Calculated properties

Compound, Symmetry, Case, observed, Method, Remark, Volume [Å³ per atom]
Ni3InSnS2, R-3m, +0.75% biaxial strain in the (0001) plane, -, HSE06 hybrid DFT, -, 16.2
hexagonal LaGa₂, "P6/mmm, #191", -1% [11̄00] uniaxial strain, "unstrained LaGa2 (P6/mmm): volume = 23.72 Å³/atom (293 K, diffraction)", SG4, -, 22.9
Nb₄AlC₃ MAX phase, -, -, -, r2SCAN meta-GGA, -, 13.0
tetragonal ZrNi₅Ag₂, "I4/mmm, #139", -, -, MACE-MPA-0 (machine-learned potential), -, 13.8
trigonal BaAt₂, "P3̄m1, #164", -, -, r2SCAN+D3(BJ), -, 55.0
YNiSb, F-43m, -0.8% biaxial strain in the (001) plane, unstrained YNiSb (F-43m): volume = 20.96 Å³/atom (diffraction), PET-MAD-S 1.6 (machine-learned potential), -, 20.9
Ni2CdZn2Se5, I-4m2, -, -, DFT (PBEsol), -, 21.6
trigonal Sb₂SSe₂, "P3̄m1, #164", -, -, r2SCAN+D3(BJ), -, 26.4
tetragonal SrCdW₂O₈, "I4̄, #82", -, -, GAM, -, 14.4
Ta3VC4, Pm-3m, +1.6% uniaxial strain along [001], -, DFT (PBEsol), -, 10.7
tetragonal MgLa₂NiIn, "P4/mmm, #123", -, -, DFT (PBEsol), -, 27.1
rhombohedral Nb₂GeSe₂, "R3̄m, #166", -1.2% [11̄00] uniaxial strain, -, rev-vdW-DF2, -, 20.5
rhombohedral Au₅Sn, "R32, #155", -, volume = 17.88 Å³/atom (diffraction), r2SCAN meta-GGA, -, 18.4
orthorhombic Ti₃MoAl₂, "Cmmm, #65", +3% isotropic strain within the (100) plane, -, EAM (force field), -, 18.1
trigonal ZrPtSe₂Te₂, "P3̄m1, #164", -, -, rev-vdW-DF2, -, 24.8
Sc2O3, P63/mmc, -, "Sc2O3 (Ia-3): volume = 11.89 Å³/atom (296 K, diffraction)", DFT (PBEsol), -, 12.1
rhombohedral Nb₂GaAl₃, "R3̄m, #166", -, -, r2SCAN meta-GGA, -, 15.6
UPdGe, P-62m, -, -, SevenNet-0 (machine-learned potential), -, 19.7
SrS3, Aea2, -2.4% biaxial strain in the (001) plane, -, SevenNet-l3i5 (machine-learned potential), doubtful: it relaxed to a cell whose proportions differ from the given one's by over 8%, 25.5
tetragonal FeRu₂, "I4/mmm, #139", -, -, GAM, -, 13.4
tetragonal ZrAu₅Ag₂, "I4/mmm, #139", -, -, EAM (force field), -, 18.0
rhombohedral IrCu₅, "R32, #155", -0.75% isotropic strain within the (101̄0) plane, -, PET-MAD-S 1.6 (machine-learned potential), -, 12.0
tetragonal Cd₅SSe₄, "I4/m, #87", -, -, DFT (PBEsol), -, 21.7
tetragonal zirconium orthogermanate, "I4̄m2, #119", -, ZrGeO4 (I41/a): volume = 10.41 Å³/atom (diffraction), OFR2, -, 12.5